At the r2SCAN+U level, Na2FeO4 (space group #227) shows a highest magnetic moment on any atom of 1.37 μB, a magnetization of 0.00 T and an energy of the lowest non-ferromagnetic order relative to the ferromagnetic state of -31 meV per magnetic atom.
According to r2SCAN+U, FePO4 (space group P-1) has a highest magnetic moment on any atom of 3.91 μB, a magnetization of 0.00 T and an energy of the lowest non-ferromagnetic order relative to the ferromagnetic state of -23 meV per magnetic atom. Measurements on FePO4 (Pnma) find an ordered moment of 4.15 μB (for Fe, at 2 K, by neutron diffraction, on a powder).
According to r2SCAN+rVV10, VW2S4Cl2 (space group P-3m1) has a highest magnetic moment on any atom of 2.24 μB, a magnetization of 0.00 T and an energy of the lowest non-ferromagnetic order relative to the ferromagnetic state of -306 meV per magnetic atom.
At the DFT-r2SCAN level, half-Heusler NbCoSb shows a highest magnetic moment on any atom of 0.62 μB, a magnetization of 0.22 T, an abs(P(E_F)) of 92 % and an energy of the lowest non-ferromagnetic order relative to the ferromagnetic state of 21 meV per magnetic atom.
At the r2SCANh level, LiMgMn2Te4 (space group I-4) shows a highest magnetic moment on any atom of 4.40 μB, a magnetization of 0.41 T and an energy of the lowest non-ferromagnetic order relative to the ferromagnetic state of 30 meV per magnetic atom.
According to DFT-PBE, Na2Fe3F8 (space group R3m) has a highest magnetic moment on any atom of 3.43 μB, a magnetization of 0.00 T and an energy of the lowest non-ferromagnetic order relative to the ferromagnetic state of -4 meV per magnetic atom.
According to r2SCAN+U, LiCo7O8 (space group #139) has a highest magnetic moment on any atom of 2.60 μB.
According to DFT-r2SCAN, Mn2SnSe3S (space group #38) has a highest magnetic moment on any atom of 4.33 μB, a magnetization of 0.00 T and an energy of the lowest non-ferromagnetic order relative to the ferromagnetic state of -77.5 meV per magnetic atom.
At the DFT-r2SCAN level, Cs3Mn4Fe2Sb6 (space group C2/m) shows a highest magnetic moment on any atom of 4.12 μB, a magnetization of 0.00 T, an abs(P(E_F)) of 0.0 % and an energy of the lowest non-ferromagnetic order relative to the ferromagnetic state of -203 meV per magnetic atom.
According to DFT-r2SCAN, CsFeP (space group #129) has a highest magnetic moment on any atom of 2.68 μB, a magnetization of 0.00 T, an abs(P(E_F)) of 0.0 % and an energy of the lowest non-ferromagnetic order relative to the ferromagnetic state of -282 meV per magnetic atom.
According to DFT-r2SCAN, Ag2MgFe2S5 (space group #8) has a highest magnetic moment on any atom of 3.42 μB, a magnetization of 0.00 T and an energy of the lowest non-ferromagnetic order relative to the ferromagnetic state of -391 meV per magnetic atom.
According to r2SCAN+rVV10, Mn2CuGe (space group #129) has a highest magnetic moment on any atom of 3.72 μB, a magnetization of 0.26 T, an abs(P(E_F)) of 23 % and an energy of the lowest non-ferromagnetic order relative to the ferromagnetic state of -76 meV per magnetic atom.
According to DFT-r2SCAN, Y12Ni6Pb (space group #204) has a highest magnetic moment on any atom of 0.09 μB, a magnetization of 0.05 T, an abs(P(E_F)) of 15 % and an energy of the lowest non-ferromagnetic order relative to the ferromagnetic state of 7 meV per magnetic atom.
At the r2SCAN+U level, CoO2 (space group #122) shows a highest magnetic moment on any atom of 2.80 μB, a magnetization of 0.00 T and an energy of the lowest non-ferromagnetic order relative to the ferromagnetic state of -657 meV per magnetic atom.
According to DFT-r2SCAN, FeSiN2 (space group #9) has a highest magnetic moment on any atom of 3.21 μB, a magnetization of 0.00 T and an energy of the lowest non-ferromagnetic order relative to the ferromagnetic state of -68 meV per magnetic atom.
According to DFT-PBEsol, FeSb (space group #194) has a highest magnetic moment on any atom of 1.45 μB, a magnetization of 0.00 T, an abs(P(E_F)) of 0.0 % and an energy of the lowest non-ferromagnetic order relative to the ferromagnetic state of -41 meV per magnetic atom.
According to DFT-PBE, VFeRu2 (space group #225) has a highest magnetic moment on any atom of 3.05 μB, a magnetization of 0.96 T, an abs(P(E_F)) of 2 % and an energy of the lowest non-ferromagnetic order relative to the ferromagnetic state of 9.9 meV per magnetic atom.
At the r2SCAN+rVV10 level, Rb4Cu4Br8Cl3 (space group #123) shows a highest magnetic moment on any atom of 0.28 μB, a magnetization of 0.01 T, an abs(P(E_F)) of 20 % and an energy of the lowest non-ferromagnetic order relative to the ferromagnetic state of 7 meV per magnetic atom.
At the r2SCAN+U level, mullite-type PrMn2O5 (remark: 4f moments left out; the magnetic order is undecided) shows a highest magnetic moment on any atom of 3.28 μB, a magnetization of 0.86 T and an energy of the lowest non-ferromagnetic order relative to the ferromagnetic state of 0.0 meV per magnetic atom.
According to DFT-r2SCAN, Ba5Sb3 (space group #140) has a highest magnetic moment on any atom of 0.19 μB, a magnetization of 0.05 T, an abs(P(E_F)) of 73 % and an energy of the lowest non-ferromagnetic order relative to the ferromagnetic state of 10 meV per magnetic atom.
At the DFT-r2SCAN level, MgCoH3 (space group #221) shows a highest magnetic moment on any atom of 1.14 μB, a magnetization of 0.00 T and an energy of the lowest non-ferromagnetic order relative to the ferromagnetic state of -208 meV per magnetic atom.
According to DFT-r2SCAN, Co8H (space group P-3m1) has a highest magnetic moment on any atom of 1.98 μB, a magnetization of 1.87 T, an abs(P(E_F)) of 66 % and an energy of the lowest non-ferromagnetic order relative to the ferromagnetic state of 140.3 meV per magnetic atom.
According to r2SCAN+rVV10, Tl2NbVCl6 (space group P-3m1) has a highest magnetic moment on any atom of 2.25 μB, a magnetization of 0.00 T and an energy of the lowest non-ferromagnetic order relative to the ferromagnetic state of -245 meV per magnetic atom.
According to DFT-r2SCAN, Th7Fe3 (space group P63mc) has a highest magnetic moment on any atom of 1.01 μB, a magnetization of 0.00 T, an abs(P(E_F)) of 0.0 % and an energy of the lowest non-ferromagnetic order relative to the ferromagnetic state of -5 meV per magnetic atom.